Calculated properties

## rhombohedral MnCoLa2O6
r2SCAN+U results
calculated E_g: 1.60 eV

## KCuZrSe3 (potassium copper zirconium selenide) (Cmmm)
DD-r2SCANH with spin-orbit coupling results
calculated E_g: 1.02 eV
measured: KCuZrSe3 (Cmcm): band gap 0.9 eV (powder, diffuse reflectance)

## ordered BiSI0.5Br0.5 (Pmm2)
r2SCAN+rVV10 results
calculated E_g: 1.59 eV

## Zn3Mg2Si4As9 (P1), spin-paired calculation
r²SCAN results
calculated E_g: 0.00 eV

## Cs2NaAlP2 (cesium sodium aluminum phosphide) (Ibam)
HSE06 results
calculated E_g: 2.29 eV

## Li2SiO3 (Cmc21)
r²SCAN results
calculated E_g: 6.07 eV

## SbBO3 (Cc)
r²SCAN results
calculated E_g: 4.48 eV

## NaICl4 (I4/mcm)
HSE06 results
calculated E_g: 3.18 eV

## Sb2Te (C2/c)
HSE06 results
calculated E_g: 0.00 eV

## W2Te3O15 (R-3c)
r²SCAN results
calculated E_g: 2.19 eV

## CoB2N2 (P3m1)
r²SCAN results
calculated E_g: 0.00 eV

## NaHf2N3 (Immm)
HSE06 results
calculated E_g: 1.82 eV

## LiMgPt2Sb2 (lithium magnesium platinum antimonide) (P-4m2)
r²SCAN results
calculated E_g: 0.00 eV

## CaWN3 (calcium tungsten nitride) (C2/m)
HSE06 results
calculated E_g: 1.45 eV

## MgNH (P4/nmm)
HSE06 results
calculated E_g: 3.27 eV

## RbLaS2 (rubidium lanthanum sulfide) (R-3m)
DD-r2SCANH with spin-orbit coupling results
calculated E_g: 4.26 eV
measured: RbLaS2 (R-3m): band gap 3.84 eV (doped, band edge in photoluminescence excitation)